## AlB2-type YB2 [P6/mmm], +0.75% uniaxial strain along [1-100]
PET-OMAD-S (machine-learned potential) results
average volume per atom: 11.9 Å^3/atom
experiment: unstrained YB2 (P6/mmm): volume 12.12 Å³/atom (diffraction)

## Al1 B1 N1 P1 [P3m1, No. 156], -2% biaxial strain in the (0001) plane
DFT (PBEsol) results
average volume per atom: 11.0 Å^3/atom

## Nb1 O6 Pb2 Sn1 [P4/mmm, No. 123]
SevenNet-l3i5 (machine-learned potential) results
average volume per atom: 14.0 Å^3/atom

## CaPbF4 [P4/nmm]
PBE+D3(BJ) results
average volume per atom: 15.8 Å^3/atom